anti-ThCr2Si2-type Ce2BiO2 (I4/mmm): calculated and measured properties

### Volume
| source | value | notes |
|---|---|---|
| PBE | 21.33 Å³/atom | calculated |
| r2SCAN | 21.89 Å³/atom | calculated |
| r²SCAN+rVV10 | 21.47 Å³/atom | calculated |
| MACE-MPA-0 (machine-learned potential) | 21.23 Å³/atom | calculated |
| expt. | 22.35 Å³/atom | diffraction |

### Lattice constant a
| source | value | notes |
|---|---|---|
| PBE | 4.029 Å | calculated |
| expt. | 4.034 Å | powder |
| expt. | 4.037 Å | ThCr2Si2-type, powder, diffraction |

### Lattice constant c
| source | value | notes |
|---|---|---|
| PBE | 13.14 Å | calculated |
| expt. | 13.74 Å | powder |
| expt. | 13.746 Å | ThCr2Si2-type, powder, diffraction |
| expt. | 13.736 Å | diffraction |